DFT results

* BaMg2FeCu8 (P63/mmc): DFT-PBE enthalpy of formation 0.0 eV/atom
* PtNiSi₂ (P4mm): DFT-PBE enthalpy of formation -0.5 eV/atom
* Sr₂ZrTiO₆ (Amm2): MACE-MPA-0+D3(BJ) (machine-learned potential) enthalpy of formation -3.4 eV/atom
* Ga5P4Sb (I-4): DFT-PBE (remark: doubtful: it includes the strain energy of another functional's geometry) enthalpy of formation -0.3 eV/atom
* Hf₃TiCN₃ (P4mm): DFT (r2SCAN) enthalpy of formation -1.8 eV/atom
* wurtzite SiC, from an initial WZ structure: DFT-PBE enthalpy of formation -0.2 eV/atom [experiment: SiC (F-43m): formation enthalpy -73.1 kJ/mol (give or take 0.033, at 298 K)]
* AgS₄Br (I4₁/a): PET-OMat-S (machine-learned potential) (remark: doubtful: it relaxed to a cell whose proportions differ from the given one's by over 8%) enthalpy of formation 0.3 eV/atom
* RuMoCN (P-6m2): LAK (remark: doubtful: it includes the strain energy of another functional's geometry) enthalpy of formation 0.3 eV/atom
* ZrWN2 (P-3m1): PET-OMat-S (machine-learned potential) enthalpy of formation -0.8 eV/atom
* Ga5BP6 (P3m1): DFT-PBEsol enthalpy of formation -0.3 eV/atom
* HfGeSi₂O₈ (I-4m2): SevenNet-l3i5 (machine-learned potential) enthalpy of formation -2.5 eV/atom
* WMoSeSTe₂ (P3m1): DFT (LDA) (remark: doubtful: it includes the strain energy of another functional's geometry) enthalpy of formation -0.4 eV/atom
* BaSrIrO₄ (I4mm): DFT-PBEsol enthalpy of formation -2.0 eV/atom
* HfSnO₄ (P4/mmm): TPSS (remark: doubtful: it includes the strain energy of another functional's geometry) enthalpy of formation -2.5 eV/atom
* Pb4SSeTe2 (C2/m): DFT (LDA) enthalpy of formation -0.5 eV/atom
* TiPtS₂Se₂ (P-3m1): DFT (LDA) (remark: doubtful: it includes the strain energy of another functional's geometry) enthalpy of formation -0.9 eV/atom
* HfZrCN (P4/mmm): DFT-PBE enthalpy of formation -1.5 eV/atom
* TiNiSi4 (R-3m): PET-OMat-S (machine-learned potential) enthalpy of formation -0.3 eV/atom
* TlRbH₂ (P4/mmm): DFT-PBEsol enthalpy of formation 0.2 eV/atom
* Ge2BiSbTe5 (P1), P1 order with 44% unlike pairs: MACE-MPA-0 (machine-learned potential) enthalpy of formation -0.1 eV/atom
* ordered Cd₀.₅Zn₀.₅Cl₂ (P2/m): PBE+D3(BJ) enthalpy of formation -1.2 eV/atom
* YNi3 (Pm-3m): DFT-PBEsol enthalpy of formation -0.2 eV/atom
* Sc2Sb2S3Te3 (Cm): DFT (LDA) enthalpy of formation -0.9 eV/atom
* ordered CuCl₀.₅I₀.₅ (P4mm): PBE+D3(BJ) enthalpy of formation -0.3 eV/atom
* ZrSiO₄ (P4/nbm): DFT (r2SCAN) enthalpy of formation -3.3 eV/atom [experiment: ZrSiO4 (zircon, I41/amd): formation enthalpy -2033.4 kJ/mol]
* Ge₄C (I-4m2): PET-OMat-S (machine-learned potential) enthalpy of formation 0.4 eV/atom
* Ga₃NPAs (P3m1): revTPSS (remark: doubtful: it includes the strain energy of another functional's geometry) enthalpy of formation -0.1 eV/atom
* cubic perovskite YAlO₃: DFT-PBEsol (remark: doubtful: it includes the strain energy of another functional's geometry) enthalpy of formation -3.4 eV/atom [experiment: YAlO3 (perovskite, Pnma): formation enthalpy -1813.4 kJ/mol (298 K)]
* CdMn2Te3 (P3m1): DFT-PBEsol (remark: doubtful: it includes the strain energy of another functional's geometry) enthalpy of formation -0.1 eV/atom
* ZnSnPAs (I2₁2₁2₁): DFT-PBEsol enthalpy of formation -0.2 eV/atom
* Ge₂SbAlSe₅ (P3m1): PET-OMat-S (machine-learned potential) (remark: doubtful: it includes the strain energy of another functional's geometry) enthalpy of formation -0.4 eV/atom
* Nb₄C₃Ge (P6₃/mmc): DFT-PBEsol enthalpy of formation -0.7 eV/atom